Calculated properties

- MgFeClBr3, sheet, +4% uniaxial strain in its plane, at right angles to a shortest lattice vector: WC electronic density of states near the Fermi level (within about 0.2 eV) 0.633 states/eV per atom, spin polarization near the Fermi level -100 %, maximum local spin moment 3.449 Bohr magnetons
- γ-TiAl (P4/mmm): MS2 electronic density of states near the Fermi level (within about 0.2 eV) 0.799 states/eV per atom, average electron speed at the Fermi level 4.013 10⁵ m/s
- LaZn5 (P6/mmm): DFT (PBE) electronic density of states near the Fermi level (within about 0.2 eV) 0.403 states/eV per atom
- CuInO3 (R3m): DFT (PBEsol) electronic density of states near the Fermi level (within about 0.2 eV) 0.375 states/eV per atom
- MoHfP2 (P-3m1), +3.6% uniaxial deformation along [11-20], cell otherwise fixed: DFT (PBE) electronic density of states near the Fermi level (within about 0.2 eV) 0.447 states/eV per atom, E_strain 14.85 meV atom⁻¹, uniaxial stress (tension positive) 8.112 GPa
- Ag3In3SnSb (Pm), +2.4% isotropic strain within the (010) plane: r²SCAN+rVV10 (remark: doubtful) electronic density of states near the Fermi level (within about 0.2 eV) 0.351 states/eV per atom
- Ir: PW91 electronic density of states near the Fermi level (within about 0.2 eV) 0.905 states/eV per atom, average electron speed at the Fermi level 7.971 10⁵ m/s
- Nb3Cu (Pm-3m), in the unit cell of Zr3Cu: MS2 electronic density of states near the Fermi level (within about 0.2 eV) 1.592 states/eV per atom, average electron speed at the Fermi level 2.966 10⁵ m/s
- MnFeNi2 (C2/m), ε_[100] = +2%, uniaxial: DFT (PBEsol) (remark: not the ground state) electronic density of states near the Fermi level (within about 0.2 eV) 1.515 states/eV per atom, average electron speed at the Fermi level 2.207 10⁵ m/s, spin polarization near the Fermi level 5.69 %, maximum local spin moment 2.170 Bohr magnetons
- Li2Fe2PAs (P4mm), +1% biaxial strain in the (110) plane: DFT (r2SCAN) electronic density of states near the Fermi level (within about 0.2 eV) 0.523 states/eV per atom
- bcc Cr: DFT (PBEsol) electronic density of states near the Fermi level (within about 0.2 eV) 0.687 states/eV per atom, average electron speed at the Fermi level 5.359 10⁵ m/s, VRH shear modulus G 134.7 GPa, Young's modulus (Voigt–Reuss–Hill average) 348.6 GPa, C11 534.8 GPa, C12 156.9 GPa; vs lab value: shear modulus = 115 GPa (handbook value), Young's modulus = 280 GPa (bulk), C11 = 350 GPa (bcc), C12 = 67.8 GPa (single crystal, 293 K)
- ZrSe2 (Fm-3m): DFT (r2SCAN) (remark: doubtful) electronic density of states near the Fermi level (within about 0.2 eV) 0.264 states/eV per atom
- PtPdNi2Si4 (Pm), +1% isotropic strain within the (010) plane: DFT (PBEsol) electronic density of states near the Fermi level (within about 0.2 eV) 0.332 states/eV per atom, E_strain 1.561 meV atom⁻¹, average of the two in-plane principal stresses (tension taken as positive) 2.005 GPa
- CoRhNiAl3 (P3m1), in the unit cell of IrRhNiAl3: WC electronic density of states near the Fermi level (within about 0.2 eV) 0.594 states/eV per atom, spin polarization near the Fermi level -2.19 %, maximum local spin moment 0.510 Bohr magnetons
- TaNbSiGe (Pmm2), at 6 GPa: DFT (PBE) electronic density of states near the Fermi level (within about 0.2 eV) 0.359 states/eV per atom
- TaTi3Si4 (Pmmm): TPSS electronic density of states near the Fermi level (within about 0.2 eV) 0.560 states/eV per atom
- RbVO2 (P4/mmm): DFT (PBEsol) electronic density of states near the Fermi level (within about 0.2 eV) 0.978 states/eV per atom, average electron speed at the Fermi level 1.539 10⁵ m/s, spin polarization near the Fermi level 99.95 %, maximum local spin moment 2.252 Bohr magnetons
- Zr4CN3 (Pm-3m), at 7.5 GPa: DFT (r2SCAN) electronic density of states near the Fermi level (within about 0.2 eV) 0.276 states/eV per atom, VRH shear modulus G 185.1 GPa, Young's modulus (Voigt–Reuss–Hill average) 457.1 GPa, C11 612.9 GPa, C12 124.7 GPa, C44 153.6 GPa
- ordered Ta0.5Nb0.5C (P4/mmm): DFT (LDA) electronic density of states near the Fermi level (within about 0.2 eV) 0.343 states/eV per atom
- Hf2ZrTiSi4 (Pm), -0.8% isotropic strain within the (010) plane: DFT (r2SCAN) electronic density of states near the Fermi level (within about 0.2 eV) 0.224 states/eV per atom, E_strain 1.997 meV atom⁻¹, average of the two in-plane principal stresses (tension taken as positive) -2.453 GPa
- RePC (Pmm2): DFT (PBEsol) electronic density of states near the Fermi level (within about 0.2 eV) 0.332 states/eV per atom
- ordered Sn0.25Si0.25Ge0.5 (P-4m2): DFT (PBE) (remark: doubtful) electronic density of states near the Fermi level (within about 0.2 eV) 0.024 states/eV per atom
- Ag2CdSnO4 (P4mm): optB88-vdW electronic density of states near the Fermi level (within about 0.2 eV) 0.346 states/eV per atom
- CrTaS4 (Cmmm), in the unit cell of CrTaSe4: DFT (PBE) electronic density of states near the Fermi level (within about 0.2 eV) 0.431 states/eV per atom, spin polarization near the Fermi level 74.25 %, maximum local spin moment 2.817 Bohr magnetons